Calculated properties

## cubic intermetallic CoRuAl (space group F-43m)
DFT (PBEsol) results
density of states N(E) averaged over approximately E_F ± 0.2 eV: 0.680 states/eV per atom
spin polarisation in the vicinity of the Fermi level: -1.40 %
max. atomic spin moment m_s: 1.530 Bohr magnetons

## rhombohedral NaVSe2 (sodium vanadium selenide) (space group R-3m)
DFT-LDA results
density of states N(E) averaged over approximately E_F ± 0.2 eV: 1.122 states/eV per atom
Fermi-surface average of v_F: 0.872 10⁵ m/s
spin polarisation in the vicinity of the Fermi level: 99.98 %
max. atomic spin moment m_s: 1.843 Bohr magnetons

## trigonal CrSe2 (chromium selenide) (space group P-3m1), (0001)-plane biaxial strain: +1.5%
rev-vdW-DF2 results
density of states N(E) averaged over approximately E_F ± 0.2 eV: 0.586 states/eV per atom
Fermi-surface average of v_F: 3.763 10⁵ m/s
spin polarisation in the vicinity of the Fermi level: 68.23 %
max. atomic spin moment m_s: 2.513 Bohr magnetons
strain energy per atom: 3.188 meV/atom
average in-plane stress (tensile positive): 1.795 GPa

## rhombohedral TiTaCN (space group R3m)
DFT (PBEsol) results
density of states N(E) averaged over approximately E_F ± 0.2 eV: 0.327 states/eV per atom
Fermi-surface average of v_F: 6.852 10⁵ m/s

## tetragonal Ba2SbVO6 (space group P4/mmm)
r2SCAN meta-GGA results
density of states N(E) averaged over approximately E_F ± 0.2 eV: 0.253 states/eV per atom
spin polarisation in the vicinity of the Fermi level: 81.45 %
max. atomic spin moment m_s: 1.261 Bohr magnetons

## trigonal HfTa2O6 (hafnium tantalum oxide) (space group P-3m1)
DFT (PBEsol) results
density of states N(E) averaged over approximately E_F ± 0.2 eV: 0.284 states/eV per atom

## cubic intermetallic LiCoAl2 (space group Fm-3m)
PW91 results
density of states N(E) averaged over approximately E_F ± 0.2 eV: 0.557 states/eV per atom
Fermi-surface average of v_F: 5.192 10⁵ m/s

## tetragonal Nd2VCrO6 (neodymium vanadium chromium oxide) (space group P4/mmm), P = 8 GPa
r2SCAN meta-GGA results
density of states N(E) averaged over approximately E_F ± 0.2 eV: 0.622 states/eV per atom
spin polarisation in the vicinity of the Fermi level: 100 %
max. atomic spin moment m_s: 2.923 Bohr magnetons

## tetragonal CrZr2N3 (chromium zirconium nitride) (space group I4/mmm)
DFT (PBEsol) results
density of states N(E) averaged over approximately E_F ± 0.2 eV: 0.323 states/eV per atom
spin polarisation in the vicinity of the Fermi level: 2.26 %
max. atomic spin moment m_s: 2.426 Bohr magnetons

## alpha-MoB2 (space group P6/mmm), +2.25% shear deformation between [0001] and [11-20]
DFT (PBEsol) results
density of states N(E) averaged over approximately E_F ± 0.2 eV: 0.483 states/eV per atom
Fermi-surface average of v_F: 6.505 10⁵ m/s
strain energy per atom: 2.124 meV/atom
shear stress σ_s: 3.592 GPa

## Au (space group Fm-3m)
DFT-LDA results
density of states N(E) averaged over approximately E_F ± 0.2 eV: 0.299 states/eV per atom
Fermi-surface average of v_F: 13.01 10⁵ m/s

## trigonal WMoSi2C4 (space group P3m1), (0001)-plane biaxial strain: +0.5%
DFT (PBEsol) results
density of states N(E) averaged over approximately E_F ± 0.2 eV: 0.386 states/eV per atom
strain energy per atom: 0.525 meV/atom
average in-plane stress (tensile positive): 2.101 GPa

## Ni, uniaxially strained by -2.25% along [110]
RPBE results
density of states N(E) averaged over approximately E_F ± 0.2 eV: 1.715 states/eV per atom
Fermi-surface average of v_F: 2.748 10⁵ m/s
spin polarisation in the vicinity of the Fermi level: -79.97 %
max. atomic spin moment m_s: 0.675 Bohr magnetons
strain energy per atom: 4.838 meV/atom
σ_uniaxial (tensile > 0): -6.279 GPa
experiment: unstrained Ni (Fm-3m): ordered moment 0.62 μB (for Ni, neutron scattering)

## orthorhombic ZrTiSi2 (zirconium titanium silicide) (space group Pmm2), P = 10 GPa
DFT-LDA results
density of states N(E) averaged over approximately E_F ± 0.2 eV: 0.480 states/eV per atom

## orthorhombic Pt3Cu3Si2 (platinum copper silicide) (space group Pmmm)
DFT (PBE) results
density of states N(E) averaged over approximately E_F ± 0.2 eV: 0.483 states/eV per atom

## MgFeO2 (space group R-3m), +3% uniaxial strain along [1-100], other dimensions held
DFT-LDA results
density of states N(E) averaged over approximately E_F ± 0.2 eV: 0.467 states/eV per atom
Fermi-surface average of v_F: 1.885 10⁵ m/s
spin polarisation in the vicinity of the Fermi level: -99.99 %
max. atomic spin moment m_s: 3.655 Bohr magnetons

## tetragonal intermetallic Zr2OsCu (space group P4/mmm), uniaxially strained by -0.8% along [110]
DFT (PBE) results
remark: doubtful: the differences between the cells may be largely numerical noise or rounding
density of states N(E) averaged over approximately E_F ± 0.2 eV: 0.804 states/eV per atom
Fermi-surface average of v_F: 3.233 10⁵ m/s

## GeTaCSn (space group Pmm2)
r2SCAN meta-GGA results
density of states N(E) averaged over approximately E_F ± 0.2 eV: 0.487 states/eV per atom
Fermi-surface average of v_F: 4.732 10⁵ m/s

## C15 RbBi2, using the CsBi2 cell parameters
r2SCAN meta-GGA results
remark: doubtful: the k-mesh, or the interpolation on it, may be too coarse
density of states N(E) averaged over approximately E_F ± 0.2 eV: 0.645 states/eV per atom

## rock-salt ScP (space group Fm-3m)
DFT-LDA results
density of states N(E) averaged over approximately E_F ± 0.2 eV: 0.131 states/eV per atom

## orthorhombic intermetallic ZrMnNi2 (space group Amm2)
DFT (PBEsol) results
density of states N(E) averaged over approximately E_F ± 0.2 eV: 0.778 states/eV per atom
Fermi-surface average of v_F: 2.567 10⁵ m/s
spin polarisation in the vicinity of the Fermi level: -8.97 %
max. atomic spin moment m_s: 3.389 Bohr magnetons

## cubic intermetallic MnCoSn2 (space group Fm-3m), (111)-plane biaxial strain: -2.4%
LAK results
remark: not the ground state
density of states N(E) averaged over approximately E_F ± 0.2 eV: 0.773 states/eV per atom
Fermi-surface average of v_F: 2.919 10⁵ m/s
spin polarisation in the vicinity of the Fermi level: -69.54 %
max. atomic spin moment m_s: 3.181 Bohr magnetons

## orthorhombic HfTa2TiSi4 (hafnium tantalum titanium silicide) (space group Pmm2)
DFT (PBE) results
density of states N(E) averaged over approximately E_F ± 0.2 eV: 0.458 states/eV per atom

## tetragonal V4TaC5 (vanadium tantalum carbide) (space group I4/mmm)
DFT (PBEsol) results
density of states N(E) averaged over approximately E_F ± 0.2 eV: 0.531 states/eV per atom

## hexagonal Pd2Ge (palladium germanide) (space group P63/mmc)
DFT-LDA results
density of states N(E) averaged over approximately E_F ± 0.2 eV: 0.518 states/eV per atom

## Pt5TlSi (space group P4/mmm), +1.5% biaxial strain in the (001) plane
PBE+rVV10L results
density of states N(E) averaged over approximately E_F ± 0.2 eV: 0.527 states/eV per atom

## SnSi4Ge5 (space group R3m), -1.5% biaxial strain in the (0001) plane
DFT (PBEsol) results
density of states N(E) averaged over approximately E_F ± 0.2 eV: 0.091 states/eV per atom
strain energy per atom: 5.425 meV/atom
average in-plane stress (tensile positive): -2.514 GPa

## orthorhombic intermetallic GaTa (space group Cmmm), uniaxially strained by -3% along [010]
DFT-LDA results
density of states N(E) averaged over approximately E_F ± 0.2 eV: 0.355 states/eV per atom
Fermi-surface average of v_F: 5.859 10⁵ m/s
σ_uniaxial (tensile > 0): -4.226 GPa

## Mn5Pt3Ni2 (space group P4/mmm)
AM05 results
density of states N(E) averaged over approximately E_F ± 0.2 eV: 0.654 states/eV per atom
spin polarisation in the vicinity of the Fermi level: -30.78 %
max. atomic spin moment m_s: 3.716 Bohr magnetons

## cubic InScO3 (indium scandium oxide) (space group Pm-3m), using the InAlO3 cell parameters
DFT (PBE) results
density of states N(E) averaged over approximately E_F ± 0.2 eV: 0.333 states/eV per atom

## tetragonal intermetallic Ni2MnGa (space group I4/mmm), uniaxially strained by +3% along [100]
DFT (PBEsol) results
density of states N(E) averaged over approximately E_F ± 0.2 eV: 0.550 states/eV per atom
Fermi-surface average of v_F: 4.031 10⁵ m/s
spin polarisation in the vicinity of the Fermi level: -13.46 %
max. atomic spin moment m_s: 3.140 Bohr magnetons
strain energy per atom: 4.552 meV/atom
σ_uniaxial (tensile > 0): 3.742 GPa
experiment: Ni2MnGa (Fm-3m): ordered moment 2.27 μB (for Mn, 230 K, Mn on Mn site)

## trigonal Pb2Mo3C3Sn2 (space group P3m1)
rev-vdW-DF2 results
density of states N(E) averaged over approximately E_F ± 0.2 eV: 0.494 states/eV per atom